When magnesium silicon nitride (R3m) (lattice parameters set to MgGeN2 values) is calculated with PET-OMAD-S+D3(BJ) (machine-learned potential), the lowest Γ-point phonon frequency excluding acoustic modes (imaginary reported as negative) is 203.2 cm⁻¹. When KLaHfTiO6 (F-43m) is calculated with PBEsol, the formation enthalpy is -3.21 eV atom⁻¹. We ran optB88-vdW on Nb4AlTe8 (F-43m) (remark: doubtful: it includes the strain energy of another functional's geometry) and found that its formation enthalpy is -0.46 eV atom⁻¹. In the lab, PbHfO3 (perovskite, Pbam) shows a band gap of 3.4 eV (optical measurement). We ran r2SCAN on cubic lead hafnate (Pm-3m) (relaxed from Pmmm) and found that its calculated smallest valence-to-conduction band gap at the same k-point is 2.882 eV. As measured, VC (Fm-3m) has a volume of 9.14 Å³/atom (diffraction). When cubic vanadium monocarbide is calculated with rSCAN, the atomic volume is 8.9 Å3/atom. When unstrained SiS2 (I-42d) is measured, the volume is 21.34 Å³/atom (diffraction). We ran revPBE+D3(BJ) on tetragonal silicon disulfide (I-42d) (biaxial ε∥ = +0.8%, (001) plane) (remark: doubtful: it relaxed to a cell whose proportions differ from the given one's by over 8%) and found that its atomic volume is 20.1 Å3/atom. When Sr2Ga3Al5 (P2) (at 4 GPa) is calculated with PET-OMat-S (machine-learned potential), the atomic volume is 20.6 Å3/atom. We ran PBE on LaLuTa2S8 (Cm) (lattice parameters set to LaScTa2S8 values) and found that its hole effective mass (harmonic mean over directions) is 2.018 m_0. We ran CHGNet 0.3.0 (machine-learned potential) on MgZnO2 (R-3m) (-1% strain applied along the [0001] axis) and found that its strain energy is 0.666 meV/atom and its uniaxial stress σ (positive in tension) is -2.066 GPa. Measurements on SnTe (Fm-3m) find a bulk modulus of 37.8 GPa (isotropic average of measured elastic constants). When rock-salt tin(II) telluride (Fm-3m) is calculated with r2SCAN, the bulk modulus B0 is 44 GPa. When ScInAlN3 (C2/m) is calculated with vdW-DF2, the average electron effective mass is 0.21 m_0. We ran PBEsol on V2Se8I (I422) (remark: doubtful: it includes the strain energy of another functional's geometry) and found that its formation enthalpy is -0.46 eV atom⁻¹. We ran PET-OMat-S (machine-learned potential) on T2-V5B2Si (+2.4% strain applied along the [100] axis) and found that its strain energy is 8.091 meV/atom and its uniaxial stress σ (positive in tension) is 9.624 GPa. As measured, unstrained Ni (Fm-3m) has a band gap of 0 eV (a metal, no gap). We ran PBEsol on hexagonal close-packed nickel (biaxial ε∥ = -1.5%, (0001) plane) and found that its calculated E_gap is 0.00 eV. When PtNiCuAl3 (P3m1) is calculated with AM05, the density of states within about 0.2 eV of the Fermi energy is 0.249 states/eV per atom. When Hf2NbCN2 (Imm2) is calculated with WC (remark: doubtful: it includes the strain energy of another functional's geometry), the formation enthalpy is -1.47 eV atom⁻¹. Experimentally, unstrained SiC (3-layer polytype, F-43m) has a highest zone-centre phonon of 795 cm⁻¹ (Raman). We ran PBEsol on 10H-SiC (P3m1) (+3.6% biaxial strain in the (0001) plane, other dimensions held) (remark: without LO-TO splitting) and found that its highest phonon wavenumber at q = 0 (without LO–TO splitting) is 899 cm⁻¹. We ran rev-vdW-DF2 on germanium monoselenide (Cmcm) and found that its hole effective mass (harmonic mean over directions) is 0.112 m_0. When MoFe2B4 (Immm) (under uniaxial strain of +1.5% in the [001] direction, other dimensions fixed) is calculated with MACE-MPA-0 (machine-learned potential), the strain energy is 3.104 meV/atom and the uniaxial stress σ (positive in tension) is 7.760 GPa. When HfZrS4 (P-4m2) is calculated with WC, the atomic volume is 20.0 Å3/atom. When NiBrI (R3m) (biaxial ε∥ = -1.5%, (0001) plane) is calculated with MACE-MPA-0+D3(BJ) (machine-learned potential), the strain energy is 3.501 meV/atom and the ⟨σ∥⟩ (tension positive) is -1.533 GPa. We ran HSE06 on a nanosheet of HfZrSn2Se8 (lattice parameters set to HfZrSn2S8 values) and found that its ionization energy is 5.99 eV. When ScCu2InO4 (P-3m1) (+2% strain applied along the [1-100] axis) is calculated with PW91 (remark: doubtful), the hole effective mass (harmonic mean over directions) is 2.184 m_0. We ran PBEsol on Cd2ZnSeTe2 (Imm2) and found that its hole effective mass (harmonic mean over directions) is 0.133 m_0.